crystal  symmetry  case  experiment  functional  remark  result
monoclinic La1 Rb2 S1 Sb1 Te3  #6  -  -  PET-OMat-S+D3(BJ) (machine-learned potential)  without LO-TO splitting  maximum zone-center phonon frequency (no LO-TO splitting) 218 cm-1
orthorhombic Fe1 Mn6 Pd1  #25  -  -  MACE-MPA-0 (machine-learned potential)  -  ΔEf 0.06 eV/atom
TiNb3CN3  P3m1  -  -  RPA@r2SCAN  -  ΔEf -1.06 eV/atom
tetragonal Hg3 Se1 Te2  #119  4 GPa  -  B3LYP  -  calculated lowest direct bandgap 0.257 eV
monoclinic C₄H₈CuN₂O₄  #14  6 GPa  -  r2SCAN+D3(BJ)  -  net magnetic moment μ 0.05 μB/atom
Br3 V1  -  sheet, using the VCl₃ cell parameters  -  HSE06 hybrid DFT  -  electron affinity (EA) 4.83 eV
Mn2Ir4TlAl  P4/mmm  -  -  PET-OMat-S (machine-learned potential)  not the ground state  incompressibility 186 GPa
WC-type RuB  -  6 GPa  -  r2SCAN meta-GGA  -  relative volume variation -1.776 %
monoclinic La1 Lu1 O3  #13  -  La1 Lu1 O3 (perovskite, Pnma): optical gap = 5.6 eV  HSE06 hybrid DFT  -  calculated lowest direct bandgap 5.431 eV
monoclinic Si8 Ta5 Zr3  #6  -  -  PET-MAD-S 1.6 (machine-learned potential)  -  ΔEf -0.67 eV/atom
In5GaAs3Sb3  Pmm2  +1.5% biaxial strain in the (100) plane, other dimensions held  -  PET-OMat-S (machine-learned potential)  -  energy difference ΔE with respect to the unstrained lattice 4.486 meV per atom; mean in-plane stress (negative in compression) 1.454 GPa
tetragonal ordered TiIn₀.₅Al₀.₅  #123  +1.6% isotropic strain within the (100) plane  -  MACE-MPA-0 (machine-learned potential)  -  energy difference ΔE with respect to the unstrained lattice 5.987 meV per atom; mean in-plane stress (negative in compression) 3.335 GPa
BaSr3O8  Pmm2  +1.12% shear strain between [001] and [100]  -  GW (G0W0 from PBEsol)  -  calculated band-gap energy 4.80 eV
monoclinic Bi2 Cl8 Hg3 S2  #12  +1.6% (100) biaxial strain, out-of-plane dimension fixed  -  PET-MAD-S 1.6+D3(BJ) (machine-learned potential)  -  energy difference ΔE with respect to the unstrained lattice 2.669 meV per atom; mean in-plane stress (negative in compression) 0.962 GPa
rhombohedral Al1 In1 O3  #161  -3% isotropic strain within the (101̄0) plane  -  GW (G0W0 from HSE06)  -  calculated band-gap energy 4.88 eV
rhombohedral Ba6 Mo2 N6 O1  #148  -  -  r2SCAN meta-GGA  without LO-TO splitting  maximum zone-center phonon frequency (no LO-TO splitting) 842 cm-1
Na2TlPSe4  I-42m  on the lattice of Na2TlPS4  -  HSE06 hybrid DFT  -  average nearest-neighbor distance ⟨dNN⟩ 2.465 angstrom; mean first-shell distance at the Se site 2.182 angstrom
orthorhombic C3 Ge2  #74  -  -  HSE06+D3(BJ)  -  ΔEf 0.66 eV/atom
Mg3WN4  C2/m  -  -  HSE06 hybrid DFT  -  volume 12.1 A^3/atom
Mo3SSe5  Cm  +0.75% biaxial strain in the (001) plane  -  GFN1-xTB (tight binding)  -  directionally averaged hole effective mass (harmonic mean) 1.640 m₀
trigonal Mo2 S7 Ta2 Te1  #156  uniaxially strained by +1% along [11̄00]  -  vdW-DF-C09  -  DOS near EF (about ±0.4 eV) 0.362 states/eV per atom
tetragonal Cr1 In1 Pt2  #123  +1.2% isotropic strain within the (001) plane  -  MN15-L  -  calculated band-gap energy 0.00 eV
Ti3TaCoAl5  P4mm  -  -  r2SCAN meta-GGA  -  ΔEf -0.44 eV/atom
tetragonal Hf1 N1 Ta2  #129  -  -  HSE06 hybrid DFT  -  elastic tensor component C33 389.4 GPa; elastic tensor component C44 103.0 GPa; Poisson's ratio (Hill) 0.322; speed of sound (longitudinal, polycrystalline) 4.811 km/s; aggregate shear-wave velocity VS 2.467 km/s; Debye temperature derived from elastic moduli 332.5 K
triclinic C₁₁H₈BrN₃O  #2  3 GPa  -  MN15-L  -  calculated band-gap energy 2.44 eV
trigonal Mn2 Pb1 S6  #162  -  -  HSE06 hybrid DFT  not the ground state  DOS near EF (about ±0.2 eV) 0.275 states/eV per atom; spin polarization around the Fermi energy 63.51 %; largest on-site spin moment 3.502 μB
ZnAlSbSe  R3m  -  -  r2SCAN meta-GGA  -  volume 26.2 A^3/atom
TaW3Pt2  Cmmm  -  -  r2SCAN meta-GGA  -  volume 15.9 A^3/atom
monoclinic Ca1 O3 Sb1  #12  using the BaSbO₃ cell parameters  -  DFT (PBEsol)  -  calculated lowest direct bandgap 1.698 eV
orthorhombic Ag1 Al1 Te2  #31  -  -  r2SCAN meta-GGA  -  calculated density 5.224 g/cm³; average nearest-neighbor distance ⟨dNN⟩ 2.614 angstrom
hexagonal Li1 O2 Y1  #194  -  Li1 O2 Y1 (P21/c): volume = 12.87 Å³/atom (diffraction)  PBEsol+U  -  volume 15.0 A^3/atom
trigonal ordered GaTe₀.₅Se₀.₅  #156  ordered P3m1 structure with 33% unlike-atom pairs  -  rev-vdW-DF2  -  energy relative to the P6̄m2 ordering with 33% unlike pairs 0.910 meV per atom